First-principles data

1. tetragonal BiSI (I4₁md): r²SCAN+rVV10 E_form -0.46 eV/atom [observed: BiSI (Pnma): formation enthalpy -121.7 kJ/mol (powder, 298 K, EMF of concentration cells)]
2. monoclinic NaCd₂F₅ (C2/c): r2SCAN K0 68 GPa
3. tetragonal PtIn₄ (I4₁/amd): PBE net magnetization 0.00 μ_B/atom
4. cubic MoNi₆Al (Fm3̄m): r2SCAN V/N 11.3 Å³ per atom
5. MgGe2F6 (C2/c): PBE net magnetization 0.00 μ_B/atom
6. monoclinic LiAuO₂ (C2/m): r2SCAN calculated lowest direct bandgap 2.00 eV
7. cubic Cd₃MnSe₄ (P4̄3m): r2SCAN net magnetization 0.00 μ_B/atom
8. orthorhombic B₄CN₄ (Fmm2): PBE density 1.73 g/cc, energy above the lowest-energy combination of other phases 111 meV atom⁻¹, E_coh per atom 7.00 eV/atom
9. orthorhombic Mg₂BeSe₃ (Cmc2₁): r²SCAN+rVV10 density 3.59 g/cc, energy above the lowest-energy combination of other phases 43 meV atom⁻¹, E_coh per atom 3.86 eV/atom
10. rhombohedral COS (R3m): r²SCAN+rVV10 density 1.64 g/cc, energy above the lowest-energy combination of other phases 162 meV atom⁻¹, E_coh per atom 5.07 eV/atom
11. orthorhombic Fe₃CoB₂ (Pma2): r2SCAN E_form -0.23 eV/atom
12. monoclinic CuCl₂ (P2₁/c): r2SCAN net magnetization 0.00 μ_B/atom
13. triclinic MoO(P₂O₇) (P1): r²SCAN+U E_form -2.17 eV/atom
14. monoclinic NH₃S₂O₂ (Cm): r²SCAN+D4 E_form -0.64 eV/atom
15. hexagonal LaSeCl (P6̄2m): PBE net magnetization 0.00 μ_B/atom
16. FeVO2F4 (Pc): PBE largest local moment 3.83 Bohr magnetons, saturation magnetisation μ_0M_s 0.00 T, min(E_non-FM) − EFM -190 meV per magnetic atom